Simulation summary

Crystal; System; Functional; Remark; Highest optical phonon frequency at Γ [cm⁻¹]; lab value
rock-salt ClLi; +0.8% uniaxial strain along [001]; PBEsol; without LO-TO splitting; 214; ClLi (Fm-3m): highest zone-centre phonon = 201 cm⁻¹ (film, far-infrared transmission)